With PBEsol, we obtain for LaInO3 (space group P63/mmc) (under uniaxial strain of -3% in the [11-20] direction, other dimensions fixed) a minimum optical phonon frequency ω_min at the Γ point (imaginary modes negative) of 66.49 cm^-1, a mean electronic dielectric constant ε_∞ of 4.586 and a direction-averaged n(0) of 2.142. Calculations on ordered Ga0.5Al0.5P0.25Sb0.5As0.25 (space group C2) with PBEsol yield a minimum optical phonon frequency ω_min at the Γ point (imaginary modes negative) of 68.21 cm^-1. Calculations on titanite-type CaGe2O5 (space group C2/c) with PBEsol yield a minimum optical phonon frequency ω_min at the Γ point (imaginary modes negative) of 75.89 cm^-1. Calculations on Pd2B (space group Pnnm) (under uniaxial strain of +2% in the [001] direction, other dimensions fixed) with r2SCAN yield a minimum optical phonon frequency ω_min at the Γ point (imaginary modes negative) of 87.90 cm^-1. With r2SCAN, we obtain for 21R-SiC (space group R3m) a minimum optical phonon frequency ω_min at the Γ point (imaginary modes negative) of 129.2 cm^-1, a mean electronic dielectric constant ε_∞ of 6.598, a direction-averaged n(0) of 2.569 and a birefringence (n_e − n_o) of 0.035. As measured, SiC (21-layer polytype, R3m) has a size of the birefringence of 0.0382 (doped, at 584 nm, interference fringes in a prism). As measured, SiC (phase not stated) has an electronic permittivity of 6.7 (table mostly at 300 K). As measured, SiC (wurtzite, P63mc) has a refractive index of 2.654. Calculations on FrNa2AsTe4 (space group I-42m) with PET-MAD-S 1.6 (machine-learned potential) yield a minimum optical phonon frequency ω_min at the Γ point (imaginary modes negative) of 19.49 cm^-1. With r2SCAN, we obtain for InGa5B2Sb8 (space group R3m) (-3% uniaxial strain along [11-20]) a minimum optical phonon frequency ω_min at the Γ point (imaginary modes negative) of 24.20 cm^-1. With LC-ωPBE, we obtain for BiNbO4 (space group C2/c) (+2% biaxial strain in the (001) plane) a minimum optical phonon frequency ω_min at the Γ point (imaginary modes negative) of 30.91 cm^-1.